Calculated properties

1. altaite (PbTe): PBEsol mean atomic volume 33.4 Å³/atom [experiment: volume = 33.36 Å³/atom (120 K, diffraction)]
2. IrNbSi (No. 216): LDA isotropic Poisson ratio (VRH) 0.324, polycrystalline longitudinal sound velocity 5.783 km s⁻¹, shear sound speed (polycrystalline) 2.953 km s⁻¹, Debye temperature from elastic constants 385.4 K